Simulation summary

1. C38-type MnGeAl: MACE-MPA-0 (machine-learned potential) enthalpy of formation -0.05 eV atom⁻¹
2. PdNb₃ in Pm3̄n, #223: TPSS enthalpy of formation -0.15 eV atom⁻¹
3. NbAlO₄ in Cmmm, #65: r²SCAN enthalpy of formation -3.08 eV atom⁻¹
4. ordered Cd₁.₅Hg₀.₅MnTe₃ in P3m1, #156: SevenNet-0+D3(BJ) (machine-learned potential) (remark: not the ground state) enthalpy of formation -0.21 eV atom⁻¹
5. PtSn₃S₄Se₂Te₂ in P1, #1: LDA enthalpy of formation -0.39 eV atom⁻¹
6. CsTaOCl4 in C2: r²SCAN enthalpy of formation -2.14 eV atom⁻¹
7. PdIrTa₆ in I4/mmm, #139: r²SCAN enthalpy of formation -0.25 eV atom⁻¹
8. AuAgIr₂Lu₄C₂ in I4/mmm, #139: TPSS (remark: doubtful: it includes the strain energy of another functional's geometry) enthalpy of formation -0.72 eV atom⁻¹
9. TlBa₂KI₆ in R3, #146: LDA (remark: doubtful: it includes the strain energy of another functional's geometry) enthalpy of formation -1.72 eV atom⁻¹
10. Mn2GaC MAX phase in P63/mmc: PET-OMat-S (machine-learned potential) enthalpy of formation -0.20 eV atom⁻¹
11. Ag₂YLa in P4/mmm, #123: PBEsol enthalpy of formation -0.28 eV atom⁻¹
12. spinel In₂CdO₄ in Fd3̄m, #227: PBEsol enthalpy of formation -1.50 eV atom⁻¹
13. Al₂PtRu₂Ti in Cmmm, #65: r²SCAN+rVV10 enthalpy of formation -0.95 eV atom⁻¹
14. Sn2Pb2SSe2Te in Pmm2: LDA (remark: doubtful: it includes the strain energy of another functional's geometry) enthalpy of formation -0.39 eV atom⁻¹
15. Ta2Ga in I4/mmm: optB86b-vdW enthalpy of formation -0.12 eV atom⁻¹
16. Sb3AlNAs3 in Cm: r²SCAN (remark: doubtful: it relaxed to a cell whose proportions differ from the given one's by over 8%) enthalpy of formation 0.09 eV atom⁻¹
17. CoCu₃ in R3̄m, #166: r²SCAN enthalpy of formation 0.13 eV atom⁻¹
18. AlB2-type HfB2 in P6/mmm: RPA@r²SCAN enthalpy of formation -1.03 eV atom⁻¹ [observed: formation enthalpy -323.3 kJ/mol, or -1.117 eV/atom (298 K, Langmuir evaporation near 2600 K)]
19. ordered Ba₀.₅Sr₀.₅PdSiGe₂ in Amm2, #38: TPSS (remark: doubtful: it includes the strain energy of another functional's geometry) enthalpy of formation -0.56 eV atom⁻¹
20. ordered Rb₀.₇₅K₀.₂₅H in Pm3̄m, #221: rev-vdW-DF2 enthalpy of formation -0.10 eV atom⁻¹
21. ordered In₀.₂₅Ga₀.₅Al₀.₂₅As in Pmm2, #25: r²SCAN+SOC (remark: doubtful: it includes the strain energy of another functional's geometry) enthalpy of formation -0.47 eV atom⁻¹
22. Nb₂Hf in P6̄m2, #187: r²SCAN enthalpy of formation 0.22 eV atom⁻¹
23. RuMoZr in I4mm, #107: SOGGA enthalpy of formation -0.06 eV atom⁻¹
24. ordered YHf₀.₇₅Zr₀.₂₅Bi in C2/m, #12: MS-PBEl (remark: doubtful: it includes the strain energy of another functional's geometry) enthalpy of formation -0.58 eV atom⁻¹
25. AgScBa₂O₄ in P4/mmm, #123: WC enthalpy of formation -2.55 eV atom⁻¹
26. Y3RhGa3Si2 in P-62m: SevenNet-0 (machine-learned potential) enthalpy of formation -0.79 eV atom⁻¹
27. Mo₃TaC₂N₂ in P3m1, #156: rev-vdW-DF2 (remark: doubtful: it includes the strain energy of another functional's geometry) enthalpy of formation -0.44 eV atom⁻¹
28. HfRuCu4 in F-43m: LDA enthalpy of formation -0.13 eV atom⁻¹
29. GaRhBr₆ in C2, #5: r²SCAN+D3(BJ) enthalpy of formation -0.95 eV atom⁻¹
30. Al₂In₃NP₄ in R3m, #160: LDA (remark: doubtful: it includes the strain energy of another functional's geometry) enthalpy of formation -0.33 eV atom⁻¹
31. PtSnZr₂S₈ in P3m1, #156: rVV10 enthalpy of formation -1.09 eV atom⁻¹
32. Pb5Si3 in Amm2: PET-OMAD-S (machine-learned potential) enthalpy of formation 0.39 eV atom⁻¹